First-principles data

Within optB88-vdW, SrCo2As2 (I4/mmm) (remark: doubtful: it includes the strain energy of another functional's geometry) is found to have a formation energy of -0.61 eV per atom.
A freestanding sheet of stibnite Sb2S3 (1 ML) was studied in HSE06@PBE, where its electron affinity equals 3.84 eV.
Within TPSS, Ga_Cd in SnCdSe2 (P4/mmm) (on 1 of 8 sublattice sites) (remark: doubtful: it includes the strain energy of another functional's geometry) is found to have a substitution energy of 0.12 eV.
S_i[0] in ordered SnS1.5Te0.5 (Ima2) (24-site supercell, all Δμ = 0 relative to the elemental phases) was studied in LAK (remark: doubtful: it includes the strain energy of another functional's geometry), where its formation energy equals 0.53 eV.
A freestanding sheet of CdI2-type HfS2 (3-layer stack) was studied in PBE+D3(BJ), where its computed band gap equals 1.09 eV. Measurements on bulk HfS2 (CdI2-type layered hexagonal, P-3m1) find a band gap of 2.01 eV (single crystal, 300 K, optical absorption).
chalcopyrite AgGaSe2 was studied in PBEsol, where its lattice constant a equals 5.916 Å, its lattice constant c equals 11.10 Å, its density equals 5.735 g/cm³, its mean distance to the nearest neighbour equals 2.469 Å and its mean distance from Ag to its 4 nearest neighbours equals 2.601 Å. Experiment gives it a = 5.985, c = 10.9 Å (chalcopyrite, 298 K) and a density of 5.84 g/cm³ (chalcopyrite, X-ray).
S_Pb[0] in galena (PbS) (Fm-3m) (S-rich environment, 32 atoms per supercell) was studied in r2SCAN, where its formation energy equals 1.76 eV.
The (100) surface of ZnSnO3 (C2/m) (12.6 Å film) was studied in PBE, where its surface energy equals 0.59 J/m².
Hg2AsI (R3m) was studied in PBE+D3(BJ), where its volume equals 33.8 Å³ per atom.
Within LDA, Ru3Ga (I4/mmm) (remark: doubtful: it includes the strain energy of another functional's geometry) is found to have a formation energy of 0.04 eV per atom.
Within PBEsol, the PdSeS(100) surface (Pca21) (film thickness 5.7 Å) is found to have a work function of 4.94 eV.
Within PBE, the (100) surface of ZrO2 (Pca21) (8.0 Å film) is found to have an ionization potential of 7.13 eV.
A freestanding sheet of SnSO4 (Pnma) (2-layer stack) was studied in rev-vdW-DF2, where its cleavage energy equals 0.78 J/m².
the CaAgNiP2(100) surface (I-4m2) (film thickness 6.1 Å) was studied in PBE, where its density of states within about 0.2 eV of the Fermi level equals 0.403 states/eV per atom.
A neutral Al-on-P antisite (next to 4 Ga) in Ga3AlP4 (Pmm2) (32-atom cell) was studied in PBEsol (remark: doubtful: the moment doesn't fit the electron count, so bands are partly filled on this k-mesh), where its net spin moment of the cell equals 0.888 μB and its largest spin moment on one atom equals 0.067 μB.
ordered Sn0.5Si0.5Ge2Pb (I-4) was studied in PET-OMAD-S (machine-learned potential), where its transverse speed of sound in a polycrystal equals 1.805 km/s and its elastic Debye temperature equals 198.5 K.
A freestanding sheet of HfTeS2 (P21/m) (1 ML) was studied in optB88-vdW (remark: doubtful: it includes the strain energy of another functional's geometry), where its formation energy equals -1.16 eV per atom.
Within PBEsol, Sb_Sn (site 2 of 2) in AuCuSn8 (C222) (dopant: Sb, 4.17%) is found to have a lattice constant a of 6.457 Å, a lattice constant b of 11.64 Å, a lattice constant c of 6.409 Å, a mean distance from the doped site to its 4 nearest neighbours of 2.938 Å and a change in volume per atom of -0.079 %.
V_Si[0] (site 2 of 4) in ordered Sn0.2Si0.8C (P3m1) (periodic cell with 30 atoms) was studied in PBE (remark: doubtful: the moment doesn't fit the electron count, so bands are partly filled on this k-mesh), where its computed widest gap near the Fermi level equals 0.446 eV and its computed gap between filled and empty levels equals 0.000 eV.
Pb_In in InGa3Al2N6 (P-4m2) (on 1 of 4 sublattice sites) was studied in PBE+D3 (remark: doubtful), where its net spin moment of the cell equals 0.099 μB and its largest spin moment on one atom equals 0.027 μB.
Within PET-OMat-S (machine-learned potential), the HfIrSi2(010) surface (Pmn21) (film thickness 11.5 Å) is found to have a surface energy of 1.74 J/m².
Within PBEsol+D3(BJ), a neutral Si vacancy (site 4 of 5) in SnSi5N8 (Pm) (28-atom cell, from the pure elements) (remark: doubtful: it includes the strain energy of another functional's geometry) is found to have a formation energy of 10.47 eV.
A freestanding sheet of Nb2O5 (P21/m) (2-layer stack) was studied in HSE06@PBE, where its electron affinity equals 5.61 eV. When Nb2O5 (phase not stated) is measured, the electron affinity is 4.25 eV (from conduction band minimum versus vacuum).
Within r²SCAN+rVV10, a freestanding sheet of ordered In0.75Ga0.25Se0.75S0.25 (remark: doubtful) is found to have an ionization potential of 6.17 eV.
Within PBEsol, the Cd2HgS2Te(11-20) surface (P3m1) (film thickness 6.4 Å) is found to have an ionization potential of 5.48 eV.
Within LAK, ordered LiTa0.5Nb0.5O3 (R3) is found to have a computed band gap of 4.09 eV.
Within HSE06@PBE, the CaZnF4(001) surface (I41/a) (film thickness 8.2 Å) is found to have a computed smallest direct gap of 7.516 eV.
Within PBEsol, the Ag2Cu2Al(11-20) surface (R3m) (film thickness 5.6 Å) is found to have a work function of 4.24 eV.
the theta-Al2O3(110) surface (C2/m) (film thickness 8.6 Å) was studied in PBE, where its surface energy equals 1.79 J/m². When Al2O3 (phase not stated) is measured, the mean surface energy is 0.905 J/m² (face).
Pb_Ta in TaNbWP3 (P3m1) (on 1 of 4 sublattice sites) was studied in PBE, where its lattice constant a equals 3.328 Å, its lattice constant c equals 10.05 Å, its mean distance from the doped site to its 6 nearest neighbours equals 2.720 Å and its change in volume per atom equals 3.647 %.
Pd_Co in L21 TiCo2Sn (on 1 of 16 sublattice sites) was studied in PBEsol, where its substitution energy equals 0.10 eV.
Within r2SCAN, the ordered Ta0.5Nb0.5As0.5P0.5(010) surface (Imm2) (film thickness 5.1 Å) is found to have a work function of 4.54 eV.